{"compound": "tetragonal InLiMg6O8", "space_group": "#123", "method": "PET-OMat-S+D3(BJ) (machine-learned potential)", "bulk modulus [GPa]": 154}
{"compound": "trigonal Ge5Si", "space_group": "#156", "system": "under biaxial strain of -1% in the (0001) plane", "method": "PBEsol", "energy relative to the unstrained cell [meV/atom]": 2.563, "mean in-plane stress, positive in tension [GPa]": -1.843}
{"compound": "monoclinic O6Si2Ti", "space_group": "#5", "system": "uniaxial strain ∥ [010]: -0.8%", "method": "rigid-ion Morse (force field)", "energy relative to the unstrained cell [meV/atom]": 0.160, "uniaxial stress, positive in tension [GPa]": -0.458}
{"compound": "Sn2SSe", "space_group": "Amm2", "system": "at 2 GPa", "method": "LDA", "volume [Å³/atom]": 23}
{"compound": "ordered Ga0.5In0.5SbTe3", "system": "ultrathin sheet", "method": "PET-OMat-S (machine-learned potential)", "formation energy [eV/atom]": -0.2}
{"compound": "trigonal Al6AsP5", "space_group": "#156", "system": "under biaxial strain of +1% in the (0001) plane", "method": "CHGNet 0.3.0 (machine-learned potential)", "volume [Å³/atom]": 21}
{"compound": "tetragonal ordered Hf0.25Zr0.75O2", "space_group": "#115", "method": "HSE06@PBE", "calculated band gap [eV]": 6.1}
{"compound": "monoclinic ordered CuIn0.5Ga0.5O2", "space_group": "#10", "method": "PBEsol", "shear modulus (Hill average) [GPa]": 47.19, "Young's modulus (Hill average) [GPa]": 128.0, "Poisson's ratio (Hill average)": 0.356, "longitudinal speed of sound in a polycrystal [km/s]": 5.765, "transverse speed of sound in a polycrystal [km/s]": 2.726}
{"compound": "Nb2Mo2CN3", "space_group": "P2/m", "system": "-2% uniaxial strain along [010]", "method": "PBEsol", "density of states within about 0.2 eV of the Fermi level [states/eV per atom]": 0.281, "energy relative to the unstrained cell [meV/atom]": 7.033, "uniaxial stress, positive in tension [GPa]": -11.21}
{"compound": "α-Bi2SeO5", "space_group": "Aem2", "system": "-4.5% biaxial strain in the (100) plane, other dimensions held", "method": "r2SCAN+D3(BJ)", "remark": "doubtful", "hole mass (harmonic mean over directions) [m_e]": 2.395}
{"compound": "C14 Mn2Ti", "method": "WC", "density of states within about 0.4 eV of the Fermi level [states/eV per atom]": 1.327, "largest spin moment on one atom [μB]": 0.000}
{"compound": "cubic Hg6Mo", "space_group": "#225", "method": "PBEsol", "volume [Å³/atom]": 22}
{"compound": "tetragonal ordered KTa0.5Nb0.5O3", "space_group": "#99", "system": "under biaxial strain of -2% in the (001) plane", "method": "PBE", "remark": "doubtful", "mean electron effective mass [m_e]": 0.43}
{"compound": "Ni2GeSi", "space_group": "P21", "system": "-0.5% biaxial strain in the (001) plane", "method": "r2SCAN", "volume [Å³/atom]": 12}
{"compound": "rhombohedral Al3LuO6", "space_group": "#146", "system": "uniaxial strain ∥ [1-100]: +0.8%", "method": "PBE", "volume [Å³/atom]": 10}
{"compound": "cubic F2Sr", "method": "PET-OMat-S (machine-learned potential)", "lowest optical phonon at the zone centre (negative if imaginary) [cm⁻¹]": 199.3}
{"compound": "Pb2Zn2SeTe3", "space_group": "R3m", "method": "r2SCAN", "remark": "doubtful: it includes the strain energy of another functional's geometry", "formation energy [eV/atom]": -0.4}
{"compound": "tetragonal Al2BaHfO6", "space_group": "#123", "method": "PBE", "mean electron effective mass [m_e]": 0.56}
{"compound": "orthorhombic Ga5TiV", "space_group": "#26", "system": "under biaxial strain of -1% in the (010) plane", "method": "TPSS", "density of states within about 0.4 eV of the Fermi level [states/eV per atom]": 0.486}
{"compound": "HfGeTi2O8", "space_group": "P422", "method": "PBEsol", "formation energy [eV/atom]": -2.7}
{"compound": "Ag", "method": "GFN1-xTB (tight binding)", "volume [Å³/atom]": 19, "experiment": "volume 17.05 Å³/atom (293 K, diffraction)"}
{"compound": "rhombohedral ordered Cd0.5Zn0.5SnO3", "space_group": "#146", "method": "SevenNet-0 (machine-learned potential)", "bulk modulus [GPa]": 132}
{"compound": "ReMoO6", "space_group": "P6/mmm", "method": "PBEsol", "volume [Å³/atom]": 15}
{"compound": "Se2SnTe2Zr", "system": "ultrathin sheet, in-plane εxx = εyy = +1.2%", "method": "PBE", "remark": "doubtful", "density of states within about 0.2 eV of the Fermi level [states/eV per atom]": 0.222}